DFT results

| crystal | space group | case | method | remark | result | experiment |
|---|---|---|---|---|---|---|
| GaSe | - | germanium substituting for gallium in a sheet, 1 in every 18 substituted | PBEsol+D3(BJ) | doubtful: it includes the strain energy of another functional's geometry | ΔE_sub 1.71 eV | - |
| Li2GaAlO4 | C2221, #20 | - | PBE | - | a-axis length 7.459 Å; lattice constant b 7.530 Å; c lattice constant 6.361 Å; mass per unit volume 3.246 g/cm^3; average nearest-neighbor distance ⟨d_NN⟩ 1.835 Å; mean interatomic distance between aluminum and its 4 nearest neighbouring atoms 1.784 Å | - |
| PbWS4 | I41/a | (001) surface, 3.9 Å film | PBEsol | - | conduction band minimum below the vacuum level 4.89 eV | - |
| defect chalcopyrite CdGa2Se4 | I-4, #82 | neutral missing cadmium atom, +3% biaxial strain in the (001) plane, 35-atom supercell | LDA | - | total magnetization of the cell 0.029 μB; maximum local spin moment 0.005 μB | - |
| CsFe2As2 | I4/mmm, #139 | - | PBEsol | - | DOS within ~0.4 eV of E_F 0.797 states/eV per atom; spin polarisation of the electronic states near the Fermi level -58.16 %; maximum local spin moment 0.871 μB | - |
| rhombohedral Bi2Se3 | R-3m | - | r²SCAN+rVV10 | - | computed direct gap E_g,dir 0.382 eV | band gap = 0.22 eV (rhombohedral tetradymite, 10 K, luminescence) |
| (11-20)-oriented GaAl2As3 surface | P3m1, #156 | 4.0-Å-thick slab | HSE06@PBE | - | conduction band minimum below the vacuum level 3.41 eV | - |
| SrLa | - | (11-20) slab, approximately 12 Å thick | PBE+D4 | - | vacuum work function 2.55 eV | - |
| HgZnSe2 | P3m1 | (11-20) surface, 4.1 Å film | RPBE | - | VBM depth below vacuum 5.65 eV | - |
| Mn2Co2AlIn3 | Fmmm, #69 | - | PBE | - | net magnetic moment μ 0.94 Bohr magnetons per atom | - |
| WSe2 | - | freestanding sheet | PBEsol | - | a-axis length 3.272 Å; average nearest-neighbor distance ⟨d_NN⟩ 2.525 Å; z_max − z_min of the atomic positions 3.351 Å; mean interatomic distance between selenium and its 3 nearest neighbouring atoms 2.525 Å | - |
| Sb4Se3S3 | P2/m | sheet, 1 layer | HSE06 | - | VBM depth below vacuum 5.88 eV | - |
| HfSeTe | P3m1, #156 | freestanding sheet, number of layers: 3 | PBE+D3(BJ) | doubtful | vacuum work function 4.76 eV | - |
| SnGe | P3m1, #156 | indium substituting for tin (next to 4 Sn), 1 in every 12 substituted | LDA | - | DOS within ~0.4 eV of E_F 0.122 states/eV per atom | - |
| WMoAl10 | P312, #149 | neutral missing aluminum atom (site 3 of 5), 48-site supercell | PBE | - | DOS within ~0.4 eV of E_F 0.252 states/eV per atom | - |
| TbYGa4 | P6/mmm, #191 | - | r2SCAN | - | maximum local spin moment 6.020 μB | - |
| Cs3RbLi2In2Cl12 | R3m, #160 | - | vdW-DF | - | E_f -2.03 eV atom⁻¹ | - |
| HfZrSi2O8 | I-4m2, #119 | indium substituting for silicon (site 2 of 2), 1 in every 6 substituted | r2SCAN | doubtful: the moment doesn't fit the electron count, so bands are partly filled on this k-mesh | computed largest E_g near the Fermi energy 5.024 eV; computed energy gap between occupied and unoccupied states 0.000 eV | - |
| SrCd | Pm-3m | - | optB88-vdW | - | DOS within ~0.4 eV of E_F 0.729 states/eV per atom | - |
| Sr2ZnN2 | I4/mmm, #139 | - | PBEsol | - | highest zone-center phonon frequency of the computed cell 662.7 cm⁻¹ | - |
| (010)-oriented NiZnS4 surface | P21/c, #14 | 5.7-Å-thick slab | PBEsol | - | surface formation energy 0.33 J/m² | - |
| In3Ga3AsP5 | Cm | - | PBEsol | - | mean interatomic distance between arsenic and its 4 nearest neighbouring atoms 2.530 Å; mean interatomic distance between phosphorus and its 4 nearest neighbouring atoms 2.458 Å | - |
| GaAlO3 | Cm, #8 | nitrogen substituting for oxygen (next to 3 Ga), 16.7% N doping | PBEsol | - | total magnetization of the cell 1 μB; maximum local spin moment 0.548 μB | - |
| (001)-oriented rutile CrO2 surface | - | 7.2-Å-thick slab | PBE | doubtful: it includes the strain energy of another functional's geometry | surface formation energy 1.45 J/m² | - |
| Cs2Tl2BrCl5 | I4mm, #107 | - | PBEsol | - | atomic volume 34.6 A^3/atom | - |
| ZrTe2 | P-3m1, #164 | freestanding sheet, number of layers: 2 | PBE+D3(BJ) | - | DOS within ~0.2 eV of E_F 0.322 states/eV per atom | - |
| (11-20)-oriented CsLuS2 surface | P63/mmc, #194 | 7.9-Å-thick slab | PBEsol+D3 | - | computed direct gap E_g,dir 2.427 eV | - |
| Ga2AlNP2 | Imm2 | (100) surface, 3.6 Å film | PET-OMat-S (machine-learned potential) | - | surface formation energy 0.62 J/m² | - |
| HgZnS2 | P3m1, #156 | indium substituting for zinc, 1 in every 9 substituted | BLYP+D3 | doubtful: it includes the strain energy of another functional's geometry | ΔE_sub 0.44 eV | - |
| Ni3AuIn2 | I4mm | (100) surface, 3.9 Å film | r2SCAN | - | vacuum work function 4.53 eV | - |
| SnSi7C6Ge2 | Pm, #6 | iron substituting for silicon (site 6 of 7), 7.14% Fe doping | r²SCAN+rVV10 | - | DOS within ~0.4 eV of E_F 0.101 states/eV per atom; spin polarisation of the electronic states near the Fermi level -6.99 % | - |
| NaLi3S2 | Fd-3m, #227 | neutral interstitial oxygen atom, 24-site supercell | LDA | - | total magnetization of the cell 2 μB; maximum local spin moment 0.310 μB | - |